Calculated properties

Ge5Si7 (#8) / PBE / volume per atom 22.2 Å³ per atom
TiCu (#166) / EAM (force field) (remark: doubtful: it relaxed to a cell whose proportions differ from the given one's by over 8%) / volume per atom 15.0 Å³ per atom; vs measured: TiCu (P4/mmm): volume 14.08 Å³/atom (diffraction)
ordered Cd0.5Zn0.5S (#156), biaxial ε∥ = +2%, (0001) plane / PBEsol / volume per atom 22.4 Å³ per atom
hcp La (P63/mmc), +0.8% biaxial strain in the (0001) plane / BLYP / volume per atom 40.8 Å³ per atom; vs measured: unstrained La (Fm-3m): volume 37.13 Å³/atom (diffraction)
4H-ZnS (P63mc) / PBEsol / volume per atom 19.2 Å³ per atom; vs measured: volume 19.81 Å³/atom (4-layer polytype, diffraction)
Co3Ni4Cu (#99), uniaxial [100] strain of +2% / PET-OMat-S (machine-learned potential) / volume per atom 11.0 Å³ per atom
NbMoTi2Si4 (Pmm2) / PET-MAD-S 1.6 (machine-learned potential) (remark: doubtful: it relaxed to a cell whose proportions differ from the given one's by over 8%) / volume per atom 14.9 Å³ per atom
MnHg2S3 (#119) / PET-OMat-S+D3(BJ) (machine-learned potential) / volume per atom 24.2 Å³ per atom